Ga$_2$Y$_2$Se [R-3m], S-for-Se substitution (SSe), 1/7 substitution | r²SCAN+SOC (remark: doubtful: it includes the strain energy of another functional's geometry) | substitution energy: -0.3 eV
NpS$_2$ (0 0 1) [P4/nmm], thickness t = 22.4 Å | r²SCAN | magnetic moment per atom: 1.3 Bohr magnetons per atom
ZnNi$_8$Co$_2$ (1 0 0) [C2/m], thickness t = 12.2 Å | GGA-PBEsol | average nearest-neighbor distance: 2.389 Å | geometric slab thickness excluding atomic radii: 11.26 Å | shortest interatomic contact: 2.305 Å
ZrICl [C2/m], freestanding sheet, 1L | HSE06+D3 | theoretical E$_g$ (direct): 1.294 eV
ordered Mg$_{0.125}$Zn$_{0.875}$O [R3m], Co-for-Zn substitution (CoZn) (site 4 of 7), 1/21 substitution | PBEsol+DMFT | largest paramagnetic-state d-shell local moment at long times: 2.861 μB | largest instantaneous d-shell magnetic moment: 2.885 μB
NbZr$_2$Hf$_2$N$_5$ [I4mm], C-for-N substitution (CN) (next to 4 Hf and 2 Zr), 1/25 substitution | r²SCAN+D3(BJ) | substitution energy: 1.4 eV
W$_2$V$_2$CN$_3$ [Fmm2], neutral vacancy on the vanadium sublattice (v$_{V}$), 24-atom simulation cell, with respect to the elemental phases | GGA-PBEsol | formation energy: 4.4 eV
AuSrAs (11-20) [P6$_3$/mmc], thickness t = 4.5 Å | HISS | theoretical bandgap: 1.4 eV
AlGaSeS [P-3m1], freestanding sheet, 2 monolayers | HSE06+D3 | theoretical E$_g$ (direct): 3.349 eV
β-PtO$_2$ (1 0 0), thickness t = 13.4 Å | r²SCAN | specific surface energy: 2.0 J/m²
SrGeOSe$_2$ [P2$_1$2$_1$2$_1$] | HSE | average volume per atom: 25 Å^3/atom
Cu3Au-type Pt$_3$Cr, Cu-for-Pt substitution (CuPt), 1/24 substitution | HISS | near-Fermi-level density of states (DOS, window half-width ≈ 0.4 eV): 0.443 states/eV per atom | degree of spin polarisation around E$_F$: 0.26 % | net spin magnetisation per cell: 32.39 μB | max. atomic spin moment m$_s$: 3.470 μB
Rh$_3$V [Pm-3m], Na-for-vanadium substitution (Na$_{V}$), 1/8 substitution | HSEsol | near-Fermi-level density of states (DOS, window half-width ≈ 0.4 eV): 0.484 states/eV per atom
GaAl2PAs2 [P3m1], S substituting for P (next to 1 Al and 3 Ga), 1 in 8 | r²SCAN | unit-cell parameter a: 3.975 Å | unit-cell parameter c: 19.32 Å | average distance from the dopant site to its 4 nearest neighbors: 2.480 Å | change in average atomic volume: 0.047 %
Ni3AuO [Pm-3m] | r²SCAN | near-Fermi-level density of states (DOS, window half-width ≈ 0.4 eV): 1.254 states/eV per atom
Ta$_3$Ti$_2$Ge$_3$ [P6$_3$/mcm] | r²SCAN (remark: doubtful: a reported test of magnetic order or of stability may not show what is said of it) | near-Fermi-level density of states (DOS, window half-width ≈ 0.4 eV): 0.724 states/eV per atom
Ga$_5$N$_2$As$_3$ [C2] | r²SCAN | theoretical max. energy gap near E$_F$: 0.610 eV | theoretical E$_{LUMO}$ − E$_{HOMO}$: 0.610 eV
MoMg$_3$N$_4$ (1 1 0) [C2/m], thickness t = 11.2 Å | AM05 (remark: doubtful: it includes the strain energy of another functional's geometry) | specific surface energy: 1.9 J/m²
Ti3W4 [R-3m], (0001) surface, 12.7 Å film | BEEF-vdW | theoretical bandgap: 0.0 eV
cubic perovskite BaNbO3 [Pm-3m], Cl substituting for O, 1 in 24 | r²SCAN (remark: doubtful) | near-Fermi-level density of states (DOS, window half-width ≈ 0.4 eV): 0.291 states/eV per atom
ordered Ta$_{0.2}$Nb$_{0.8}$ [I4/m], Mo-for-Ta substitution (MoTa), 1/5 substitution | r²SCAN+SOC | near-Fermi-level density of states (DOS, window half-width ≈ 0.4 eV): 1.317 states/eV per atom
BiY$_2$Te [R-3m] | GGA-PBEsol | average volume per atom: 29 Å^3/atom
monoclinic Lu2O3 [C2/m], P substituting for O (site 2 of 5), 1 in 18 | r²SCAN+D3(BJ) (remark: doubtful: it includes the strain energy of another functional's geometry) | substitution energy: 7.9 eV
Ga2PSb [C2/m], (010) surface, 3.7 Å film | HISS (remark: doubtful: it includes the strain energy of another functional's geometry) | specific surface energy: 0.4 J/m²
FeSi-type RuSi [P2$_1$3], Ir-for-Ru substitution (IrRu), 1/16 substitution | BLYP (remark: doubtful) | net spin magnetisation per cell: 0.473 μB | max. atomic spin moment m$_s$: 0.053 μB
NiPd$_4$Fe$_4$ (1 0 0) [I4/mmm], thickness t = 8.0 Å | HSEsol (remark: doubtful: the cells may be in different spin or electronic states, so their differences needn't come from the stated change) | magnetic moment per atom: 1.7 Bohr magnetons per atom
Cu$_3$Pt$_2$Ba [P6/mmm] | GGA-PBEsol | average volume per atom: 17 Å^3/atom
PtSnSSe$_3$ [Cm], freestanding sheet, 1L | r²SCAN+D3(BJ) | E$_{form}$: -0.4 eV/atom
CdI2-type HfTe$_2$, Ta-for-Hf substitution (TaHf), 1/9 substitution | HSEsol | near-Fermi-level density of states (DOS, window half-width ≈ 0.4 eV): 0.233 states/eV per atom
Zr$_3$N$_4$ [R-3m] | r²SCAN | average volume per atom: 12 Å^3/atom; vs measured: Zr3N4 (I-43d): volume = 10.94 Å³/atom (diffraction)
InYSe$_2$S [Cm] | optB88-vdW | conduction-band effective mass: 0.16 m0
V5P3N [P63/mcm], neutral V vacancy (8-fold site), 36-atom cell | LDA | near-Fermi-level density of states (DOS, window half-width ≈ 0.4 eV): 0.799 states/eV per atom